Measurements on SnS (Pnma) find a thermal conductivity of 2.42 W/(m K) (single crystal, 300 K, light flash and DSC). Calculations on cubic SnS (space group P2_13, #198) (temperature: 300) with Boltzmann equation in r²SCAN+rVV10 yield a mean lattice thermal conductivity at 300 K by the Boltzmann equation in r2SCAN of 2.50 W/(m K), a lattice thermal conductivity in its worst direction at 300 K by the Boltzmann equation in r2SCAN of 2.50 W/(m K), a ratio of the best direction's lattice thermal conductivity to the worst's at 300 K by the Boltzmann equation in r2SCAN of 1.00, a mean width of the phonons, as a share of their frequency, at 300 K by the Boltzmann equation in r2SCAN of 2.24 % and a share of the lattice thermal conductivity that is tunnelling between modes at 300 K by the Boltzmann equation in r2SCAN of 3.78 %.

Calculations on orthorhombic Li2CuVSe2S2 (space group Cmm2, #35) (temperature: 300) with Boltzmann equation in r²SCAN yield a mean lattice thermal conductivity at 300 K by the Boltzmann equation in r2SCAN of 4.99 W/(m K), a lattice thermal conductivity in r2SCAN at 300 K in the worst direction of 2.42 W/(m K), a ratio of the lattice thermal conductivity in r2SCAN at 300 K in the best direction to that in the worst of 4, a mean width of the phonons, as a share of their frequency, in r2SCAN at 300 K of 2.5 % and a share of the lattice thermal conductivity that is tunnelling between modes at 300 K by the Boltzmann equation in r2SCAN of 1.35 %.

Calculations on triclinic BaSr2Ge3O9 (space group P-1, #2) (temperature: 300) with Boltzmann equation in r²SCAN yield a mean lattice thermal conductivity at 300 K by the Boltzmann equation in r2SCAN of 1.62 W/(m K), a lattice thermal conductivity in its worst direction at 300 K by the Boltzmann equation in r2SCAN of 1.38 W/(m K), a ratio of the best direction's lattice thermal conductivity to the worst's at 300 K by the Boltzmann equation in r2SCAN of 1.35, a mean width of the phonons, as a share of their frequency, in r2SCAN at 300 K of 2.8 % and a share of the lattice thermal conductivity that is tunnelling between modes in r2SCAN at 300 K of 22 %.

With Boltzmann equation in r²SCAN+rVV10, we obtain for orthorhombic Cu2SiTe3 (space group Cmc2_1, #36) (temperature: 300) a mean lattice thermal conductivity at 300 K by the Boltzmann equation in r2SCAN of 7.57 W/(m K), a lattice thermal conductivity in its worst direction at 300 K by the Boltzmann equation in r2SCAN of 7.12 W/(m K), a ratio of the best direction's lattice thermal conductivity to the worst's at 300 K by the Boltzmann equation in r2SCAN of 1.11, a mean width of the phonons, as a share of their frequency, at 300 K by the Boltzmann equation in r2SCAN of 1.13 % and a share of the lattice thermal conductivity that is tunnelling between modes at 300 K by the Boltzmann equation in r2SCAN of 1.00 %.

With Boltzmann equation in r²SCAN, we obtain for stannite Cu2ZnSiTe4 (space group I-42m, #121) (temperature: 300) a mean lattice thermal conductivity at 300 K by the Boltzmann equation in r2SCAN of 8.60 W/(m K), a lattice thermal conductivity in its worst direction at 300 K by the Boltzmann equation in r2SCAN of 7.34 W/(m K), a ratio of the best direction's lattice thermal conductivity to the worst's at 300 K by the Boltzmann equation in r2SCAN of 1.26, a mean width of the phonons, as a share of their frequency, at 300 K by the Boltzmann equation in r2SCAN of 1.01 % and a share of the lattice thermal conductivity that is tunnelling between modes at 300 K by the Boltzmann equation in r2SCAN of 1.03 %.

With Boltzmann equation in r²SCAN, we obtain for tetragonal BeAl2SiN4 (space group I-4, #82) (temperature: 300) a mean lattice thermal conductivity at 300 K by the Boltzmann equation in r2SCAN of 132.43 W/(m K), a lattice thermal conductivity in r2SCAN at 300 K in the worst direction of 124 W/(m K), a ratio of the best direction's lattice thermal conductivity to the worst's at 300 K by the Boltzmann equation in r2SCAN of 1.10, a mean width of the phonons, as a share of their frequency, at 300 K by the Boltzmann equation in r2SCAN of 0.20 % and a share of the lattice thermal conductivity that is tunnelling between modes at 300 K by the Boltzmann equation in r2SCAN of 0.00 %.

As measured, SnO2 (P42/mnm) has a thermal conductivity of 30.3 W/(m K) (ceramic, 311 K, 98% SnO2, bulk density 6.62 g/cm3). With Boltzmann equation in r²SCAN, we obtain for columbite-type SnO2 (temperature: 300) a mean lattice thermal conductivity at 300 K by the Boltzmann equation in r2SCAN of 27.99 W/(m K), a lattice thermal conductivity in r2SCAN at 300 K in the worst direction of 25.1 W/(m K), a ratio of the best direction's lattice thermal conductivity to the worst's at 300 K by the Boltzmann equation in r2SCAN of 1.24, a mean width of the phonons, as a share of their frequency, at 300 K by the Boltzmann equation in r2SCAN of 0.70 % and a share of the lattice thermal conductivity that is tunnelling between modes at 300 K by the Boltzmann equation in r2SCAN of 0.95 %.

Calculations on monoclinic BaSe2 (space group C2/c, #15) (temperature: 300) with Boltzmann equation in r²SCAN+rVV10 yield a mean lattice thermal conductivity at 300 K by the Boltzmann equation in r2SCAN of 0.99 W/(m K), a lattice thermal conductivity in its worst direction at 300 K by the Boltzmann equation in r2SCAN of 0.86 W/(m K), a ratio of the best direction's lattice thermal conductivity to the worst's at 300 K by the Boltzmann equation in r2SCAN of 1.32, a mean width of the phonons, as a share of their frequency, at 300 K by the Boltzmann equation in r2SCAN of 3.74 % and a share of the lattice thermal conductivity that is tunnelling between modes at 300 K by the Boltzmann equation in r2SCAN of 24.45 %.

Calculations on GaAsO4 (space group Cmmm) (temperature: 300, grain: 20) with Boltzmann equation in r²SCAN yield a mean lattice thermal conductivity at 300 K by the Boltzmann equation in r2SCAN of 30.90 W/(m K), a lattice thermal conductivity in its worst direction at 300 K by the Boltzmann equation in r2SCAN of 13.15 W/(m K), a ratio of the best direction's lattice thermal conductivity to the worst's at 300 K by the Boltzmann equation in r2SCAN of 3.13, a mean width of the phonons, as a share of their frequency, at 300 K by the Boltzmann equation in r2SCAN of 1.09 %, a share of the lattice thermal conductivity that is tunnelling between modes at 300 K by the Boltzmann equation in r2SCAN of 0.89 % and a mean lattice thermal conductivity in r2SCAN at 300 K in grains of 20 nm of 10.5 W/(m K).

Calculations on orthorhombic BeSiO3 (space group Ibam, #72) (temperature: 300) with Boltzmann equation in r²SCAN yield a mean lattice thermal conductivity at 300 K by the Boltzmann equation in r2SCAN of 31.49 W/(m K), a lattice thermal conductivity in r2SCAN at 300 K in the worst direction of 25.9 W/(m K), a ratio of the best direction's lattice thermal conductivity to the worst's at 300 K by the Boltzmann equation in r2SCAN of 1.48, a mean width of the phonons, as a share of their frequency, at 300 K by the Boltzmann equation in r2SCAN of 0.81 % and a share of the lattice thermal conductivity that is tunnelling between modes at 300 K by the Boltzmann equation in r2SCAN of 1.56 %.

In experiments on Sc2Si2O7 (C2/m), the thermal conductivity is 9.3 W/(m K) (polycrystal, 295 K, steady-state thermoreflectance). Calculations on thortveitite (Sc2Si2O7) (space group C2/m, #12) (temperature: 300) with Boltzmann equation in r²SCAN yield a mean lattice thermal conductivity at 300 K by the Boltzmann equation in r2SCAN of 9.76 W/(m K), a lattice thermal conductivity in its worst direction at 300 K by the Boltzmann equation in r2SCAN of 8.55 W/(m K), a ratio of the best direction's lattice thermal conductivity to the worst's at 300 K by the Boltzmann equation in r2SCAN of 1.26, a mean width of the phonons, as a share of their frequency, at 300 K by the Boltzmann equation in r2SCAN of 1.77 % and a share of the lattice thermal conductivity that is tunnelling between modes at 300 K by the Boltzmann equation in r2SCAN of 4.25 %.

Calculations on orthorhombic NaCdSb (space group Pnma, #62) (temperature: 300) with Boltzmann equation in r²SCAN yield a mean lattice thermal conductivity at 300 K by the Boltzmann equation in r2SCAN of 0.94 W/(m K), a lattice thermal conductivity in its worst direction at 300 K by the Boltzmann equation in r2SCAN of 0.65 W/(m K), a ratio of the best direction's lattice thermal conductivity to the worst's at 300 K by the Boltzmann equation in r2SCAN of 1.80, a mean width of the phonons, as a share of their frequency, at 300 K by the Boltzmann equation in r2SCAN of 5.00 % and a share of the lattice thermal conductivity that is tunnelling between modes at 300 K by the Boltzmann equation in r2SCAN of 15.25 %.

Calculations on PtHf5Zr6S24 (space group P-31m) (temperature: 300) with Boltzmann equation in r²SCAN+rVV10 yield a mean lattice thermal conductivity at 300 K by the Boltzmann equation in r2SCAN of 3.53 W/(m K), a lattice thermal conductivity in r2SCAN with dispersion forces at 300 K in the worst direction of 1.88 W/(m K), a ratio of the best direction's lattice thermal conductivity to the worst's at 300 K by the Boltzmann equation in r2SCAN of 2.31 and a mean width of the phonons, as a share of their frequency, in r2SCAN with dispersion forces at 300 K of 3.6 %.

Calculations on BeTe (space group P63mc) (temperature: 300) with Boltzmann equation in r²SCAN+rVV10 yield a mean lattice thermal conductivity at 300 K by the Boltzmann equation in r2SCAN of 57.70 W/(m K), a lattice thermal conductivity in r2SCAN with dispersion forces at 300 K in the worst direction of 47.2 W/(m K), a ratio of the best direction's lattice thermal conductivity to the worst's at 300 K by the Boltzmann equation in r2SCAN of 1.33, a mean width of the phonons, as a share of their frequency, at 300 K by the Boltzmann equation in r2SCAN of 0.21 % and a share of the lattice thermal conductivity that is tunnelling between modes at 300 K by the Boltzmann equation in r2SCAN of 0.12 %.

With Boltzmann equation in r²SCAN, we obtain for tetragonal CuB4As3S2 (space group I-4m2, #119) (temperature: 300) a mean lattice thermal conductivity at 300 K by the Boltzmann equation in r2SCAN of 25.66 W/(m K), a lattice thermal conductivity in r2SCAN at 300 K in the worst direction of 11.64 W/(m K), a ratio of the lattice thermal conductivity in r2SCAN at 300 K in the best direction to that in the worst of 2.8, a mean width of the phonons, as a share of their frequency, in r2SCAN at 300 K of 0.8 % and a share of the lattice thermal conductivity that is tunnelling between modes at 300 K by the Boltzmann equation in r2SCAN of 0.78 %.

Calculations on pyrochlore Y2Ge2O7 (space group Fd-3m) (temperature: 300) with Boltzmann equation in r²SCAN yield a mean lattice thermal conductivity at 300 K by the Boltzmann equation in r2SCAN of 7.67 W/(m K), a lattice thermal conductivity in r2SCAN at 300 K in the worst direction of 7.70 W/(m K), a ratio of the best direction's lattice thermal conductivity to the worst's at 300 K by the Boltzmann equation in r2SCAN of 1.00, a mean width of the phonons, as a share of their frequency, at 300 K by the Boltzmann equation in r2SCAN of 2.30 % and a share of the lattice thermal conductivity that is tunnelling between modes at 300 K by the Boltzmann equation in r2SCAN of 7.67 %.

Calculations on monoclinic RbCa2Y3In2Te8 (space group C2/m, #12) (temperature: 300) with Boltzmann equation in r²SCAN yield a mean lattice thermal conductivity at 300 K by the Boltzmann equation in r2SCAN of 1.39 W/(m K), a lattice thermal conductivity in its worst direction at 300 K by the Boltzmann equation in r2SCAN of 1.21 W/(m K), a ratio of the best direction's lattice thermal conductivity to the worst's at 300 K by the Boltzmann equation in r2SCAN of 1.28, a mean width of the phonons, as a share of their frequency, in r2SCAN at 300 K of 2.9 % and a share of the lattice thermal conductivity that is tunnelling between modes at 300 K by the Boltzmann equation in r2SCAN of 16.21 %.

Experiment gives BiSbTe3 (R-3m) a thermal conductivity of 1 W/(m K) (lattice part, p-type). With Boltzmann equation in r²SCAN+rVV10, we obtain for BiSbTe3 (space group R3m) (temperature: 300) a mean lattice thermal conductivity at 300 K by the Boltzmann equation in r2SCAN of 1.43 W/(m K), a lattice thermal conductivity in its worst direction at 300 K by the Boltzmann equation in r2SCAN of 0.66 W/(m K), a ratio of the best direction's lattice thermal conductivity to the worst's at 300 K by the Boltzmann equation in r2SCAN of 2.75, a mean width of the phonons, as a share of their frequency, at 300 K by the Boltzmann equation in r2SCAN of 2.80 % and a share of the lattice thermal conductivity that is tunnelling between modes at 300 K by the Boltzmann equation in r2SCAN of 8.00 %.

Calculations on triclinic RbGaSi7Te12 (space group P1, #1) (temperature: 300) with Boltzmann equation in r²SCAN yield a mean lattice thermal conductivity at 300 K by the Boltzmann equation in r2SCAN of 0.24 W/(m K), a lattice thermal conductivity in its worst direction at 300 K by the Boltzmann equation in r2SCAN of 0.21 W/(m K), a ratio of the best direction's lattice thermal conductivity to the worst's at 300 K by the Boltzmann equation in r2SCAN of 1.30, a mean width of the phonons, as a share of their frequency, at 300 K by the Boltzmann equation in r2SCAN of 3.93 % and a share of the lattice thermal conductivity that is tunnelling between modes at 300 K by the Boltzmann equation in r2SCAN of 33.55 %.

Calculations on hexagonal ZnWN2 (space group P6_3mc, #186) (temperature: 300) with Boltzmann equation in r²SCAN (remark: without scattering by electrons) yield a mean lattice thermal conductivity at 300 K by the Boltzmann equation in r2SCAN of 25.45 W/(m K), a lattice thermal conductivity in r2SCAN at 300 K in the worst direction of 12.1 W/(m K) and a ratio of the lattice thermal conductivity in r2SCAN at 300 K in the best direction to that in the worst of 2.7.

With Boltzmann equation in r²SCAN, we obtain for tetragonal ZnSiN2 (space group I-42d, #122) (temperature: 300) a mean lattice thermal conductivity at 300 K by the Boltzmann equation in r2SCAN of 54.14 W/(m K), a lattice thermal conductivity in r2SCAN at 300 K in the worst direction of 52.3 W/(m K), a ratio of the best direction's lattice thermal conductivity to the worst's at 300 K by the Boltzmann equation in r2SCAN of 1.10, a mean width of the phonons, as a share of their frequency, at 300 K by the Boltzmann equation in r2SCAN of 0.71 % and a share of the lattice thermal conductivity that is tunnelling between modes at 300 K by the Boltzmann equation in r2SCAN of 0.34 %.

Calculations on monoclinic Cu2HfSe3 (space group C2/m, #12) (temperature: 300) with Boltzmann equation in r²SCAN yield a mean lattice thermal conductivity at 300 K by the Boltzmann equation in r2SCAN of 1.34 W/(m K), a lattice thermal conductivity in its worst direction at 300 K by the Boltzmann equation in r2SCAN of 0.81 W/(m K), a ratio of the best direction's lattice thermal conductivity to the worst's at 300 K by the Boltzmann equation in r2SCAN of 2.14, a mean width of the phonons, as a share of their frequency, at 300 K by the Boltzmann equation in r2SCAN of 5.54 % and a share of the lattice thermal conductivity that is tunnelling between modes at 300 K by the Boltzmann equation in r2SCAN of 11.11 %.

Calculations on orthorhombic Ca2PbZr3O9 (space group Pnma, #62) (temperature: 300) with Boltzmann equation in r²SCAN yield a mean lattice thermal conductivity at 300 K by the Boltzmann equation in r2SCAN of 1.89 W/(m K), a lattice thermal conductivity in its worst direction at 300 K by the Boltzmann equation in r2SCAN of 1.68 W/(m K), a ratio of the best direction's lattice thermal conductivity to the worst's at 300 K by the Boltzmann equation in r2SCAN of 1.21, a mean width of the phonons, as a share of their frequency, in r2SCAN at 300 K of 4.0 % and a share of the lattice thermal conductivity that is tunnelling between modes in r2SCAN at 300 K of 47 %.

With Boltzmann equation in r²SCAN, we obtain for monoclinic RaIn4Te7 (space group Pc, #7) (temperature: 300) a mean lattice thermal conductivity at 300 K by the Boltzmann equation in r2SCAN of 0.23 W/(m K), a lattice thermal conductivity in its worst direction at 300 K by the Boltzmann equation in r2SCAN of 0.20 W/(m K), a ratio of the best direction's lattice thermal conductivity to the worst's at 300 K by the Boltzmann equation in r2SCAN of 1.41, a mean width of the phonons, as a share of their frequency, in r2SCAN at 300 K of 4.3 % and a share of the lattice thermal conductivity that is tunnelling between modes in r2SCAN at 300 K of 41 %.